Calculated properties

compound & symmetry & measured & theory & PBEsol-1/2 band gap [eV] \\
\hline
orthorhombic ZnCd$_{2}$Se$_{3}$ & Imm2 & ZnCd2Se3 (alloy, P63mc): band gap 1.99 eV (295 K, photoluminescence) & PBEsol-1/2 & 2.02 \\
tetragonal Hf$_{3}$GeO$_{8}$ & I-42m & - & PBEsol-1/2 & 6.71 \\
orthorhombic Zn$_{2}$AsN$_{3}$ & Cmc2$_{1}$ & - & PBEsol-1/2 & 3.16 \\